First-principles data

| Compound | Symmetry | System | measured | Functional | Remark | Volume per atom [Å^3/atom] |
|---|---|---|---|---|---|---|
| K2RbSc3S6 | Cm | - | - | DFT-PBEsol | - | 22.8 |
| ZnRh2Nb | I4/mmm | - | - | PET-OMat-S (machine-learned potential) | - | 15.0 |
| AlGa4InSb6 | P3m1 | - | - | SOGGA | - | 29.4 |
| ZnBe3S3Te | R3m | - | - | DFT (r2SCAN) | - | 17.6 |
| K2NbRuO6 | Fm-3m | - | - | SevenNet-0 (machine-learned potential) | - | 12.8 |
| ZnLaAs | P63/mmc | - | - | DFT-PBEsol | - | 21.7 |
| Ga3InAs2Sb2 | Amm2 | at 6 gigapascals | - | PBEsol+D3 | - | 24.9 |
| Cu4Hg2SiGeS8 | Pm | +0.5% uniaxial strain along [100] | - | hybrid DFT (HSE06) | - | 19.9 |
| Bi4SeTe5 | R-3m | uniaxially strained by -1.6% along [1-100] | - | r²SCAN+rVV10 | - | 33.8 |
| MoLi2NaF6 | R-3 | uniaxially strained by -1.5% along [0001] | - | MACE-MPA-0 (machine-learned potential) | - | 12.9 |
| PtSn2Se6 | P-3m1 | - | - | rev-vdW-DF2 | - | 24.7 |
| CuPdLa2Ge2 | P-6m2 | at 3 gigapascals | - | MACE-MPA-0 (machine-learned potential) | - | 22.2 |
| Cd5S3Te2 | C2 | - | - | Stillinger-Weber (force field) | - | 28.2 |
| Ta4N3 | I4/mmm | - | - | DFT-PBEsol | - | 11.6 |
| RuV3 | Cmcm | - | - | DFT (r2SCAN) | - | 13.2 |
| CsScCdI6 | P312 | - | - | r²SCAN+SOC | - | 48.9 |
| CsLaS2 | R3m | - | - | DFT (r2SCAN) | - | 33.0 |
| AgZr2Lu2 | I4/mmm | - | - | HSE03 | - | 24.3 |
| HgCdS2 | C2 | under biaxial strain of +2.4% in the (010) plane | - | PET-MAD-S 1.6 (machine-learned potential) | - | 23.5 |
| Zn2SSe | P-4m2 | - | - | hybrid DFT (HSE06) | - | 21.5 |
| V2RbCsN4 | F-43m | - | - | vdW-DF3-opt2 | - | 17.8 |
| Ag2LiSbS4 | I-4 | uniaxially strained by +1% along [110] | - | DFT (r2SCAN) | - | 23.4 |
| Ba2LaRuO6 | P-1 | - | volume = 15.59 Å³/atom (diffraction) | hybrid DFT (HSE06) | not the ground state | 15.5 |
| Ga2InAg3S6 | C2/m | - | - | DFT (r2SCAN) | - | 21.6 |